a Ge₃Si₂Sn(100) slab (Pmn2₁) (6.2 Å layer with hydrogen surface passivation) was studied in HSE06@PBE, where its computed electronic band gap equals 2.1 eV.
Within HSE06@PBE, an AlGaIn₂O₆(112̄0) slab (R3̄) (film thickness 5.3 Å) is found to have a computed electronic band gap of 3.1 eV.
Sc4AlGaN6 (C2/m) was studied in DFT-PBEsol, where its computed electronic band gap equals 0.6 eV.
Within HSE06@PBE, an AlAs(110) slab (film thickness 8.0 Å) is found to have a computed electronic band gap of 1.9 eV. As measured, bulk AlAs (F-43m) has a band gap of 2.16 eV (approximate).
an InSe₄Ta₄Te₄(001) slab (F4̄3m) (film thickness 11.2 Å) was studied in DFT-r2SCAN, where its computed electronic band gap equals 0.0 eV.
Within DFT-HSE06, MgCdO2 (P3m1) is found to have a computed electronic band gap of 2.2 eV.
a Pb₂SSe(110) slab (P4/mmm) (film thickness 11.9 Å) was studied in HSE03, where its computed electronic band gap equals 1.3 eV. Experiment gives bulk PbS0.5Se0.5 (alloy, Fm-3m) a band gap of 0.33 eV (300 K).
The (100) surface of Ga2PAs (P-4m2) (17.7 Å film) was studied in HSE06@PBE, where its computed electronic band gap equals 1.6 eV. When bulk Ga2PAs (alloy, F-43m) is measured, the band gap is 2.0 eV (300 K).
C₅HfNNb₃Ti₂ (Cm) was studied in DFT-PBEsol, where its computed electronic band gap equals 0.0 eV.
CdS (P6₃/mmc) was studied in r2SCAN+D3(BJ), where its computed electronic band gap equals 1.1 eV. Experimentally, CdS (wurtzite, P63mc) has a band gap of 2.41 eV (300 K).
MgSnN2 (P3m1) was studied in HSE03, where its computed electronic band gap equals 0.4 eV. Experiment gives MgSnN2 (alloy, Fm-3m) a band gap of 2.3 eV.
AsGa (R3̄m) was studied in DFT (LDA) (remark: doubtful: the gap is so narrow that the bands may be crossed or inverted), where its computed electronic band gap equals 0.1 eV. In experiments on AsGa (F-43m), the band gap is 1.5 eV (0 K).
a CaSr₃(111) slab (Pm3̄m) (film thickness 3.4 Å) was studied in DFT-PBE, where its computed electronic band gap equals 0.0 eV.
AuPd (P4/nmm) was studied in DFT-PBE, where its computed electronic band gap equals 0.0 eV.
In₂N₄ScY (Cm) was studied in DFT-r2SCAN, where its computed electronic band gap equals 1.7 eV.
Within PBE0@PBE, a Cd₂S₂SeZn(112̄0) slab (P3m1) (film thickness 8.3 Å) is found to have a computed electronic band gap of 3.2 eV.
S₃Se₃TiZr₂ (R3) was studied in GLLB-SC, where its computed electronic band gap equals 0.6 eV.
BiGe₂SbTe₅ (Cm) was studied in mBJ (remark: doubtful: the gap is so narrow that the bands may be crossed or inverted), where its computed electronic band gap equals 0.1 eV.
HfS₅Se₃Sn₃ (Cm) was studied in DFT (LDA), where its computed electronic band gap equals 0.2 eV.
Within optB88-vdW, an InN(101̄0) slab (film thickness 12.4 Å) is found to have a computed electronic band gap of 0.3 eV. Experimentally, bulk InN (P63mc) has a band gap of 0.7 eV (300 K, direct).
A sheet of WMoS3Se was studied in DFT-HSE06, where its computed electronic band gap equals 2.2 eV.
Pb₄STe₃ (Pm3̄m) was studied in DFT-r2SCAN, where its computed electronic band gap equals 0.3 eV.
an Al₂NP(100) slab (P4̄m2) (film thickness 12.4 Å) was studied in DFT-PBE, where its computed electronic band gap equals 0.7 eV.
Within DFT-r2SCAN, a 2D form of S₈Sn₂TiZr is found to have a computed electronic band gap of 0.5 eV.
Within DFT-PBEsol, a β-Sn(100) slab (I4₁/amd) (film thickness 17.3 Å) is found to have a computed electronic band gap of 0.0 eV. In the lab, bulk Sn (I41/amd) shows a band gap of 0 eV (a metal, no gap).
Within DFT-HSE06, the (11-20) surface of Na3LiS4 (P-6m2) (10.8 Å film) is found to have a computed electronic band gap of 2.3 eV.
Within DFT-HSE06, a rock-salt BaS(110) slab (Fm3̄m) (film thickness 6.7 Å) is found to have a computed electronic band gap of 2.0 eV. In the lab, bulk BaS (Fm-3m) shows a band gap of 4.0 eV.
Within WC, a 2D form of SSeW (P3̄m1) (5L) is found to have a computed electronic band gap of 0.7 eV. Experimentally, SSeW (P3m1) has an optical gap of 1.9 eV (film, 1 layer, 0 K, photoluminescence).
Within DFT-PBE, the (001) surface of Sc2AlN3 (Cmcm) (8.7 Å film) is found to have a computed electronic band gap of 0.6 eV.
Within HSE06@PBE, a theta-Al₂O₃(100) slab (film thickness 5.7 Å) is found to have a computed electronic band gap of 6.1 eV. In experiments on bulk Al2O3 (θ, C2/m), the band gap is 7.4 eV.
A 2D form of GaInSe₂ (P6₃mc) (2L) was studied in DFT (LDA), where its computed electronic band gap equals 1.1 eV.
Within GLLB-SC, CdHg₂Mg₃Te₈Zn₂ (C2) is found to have a computed electronic band gap of 1.8 eV.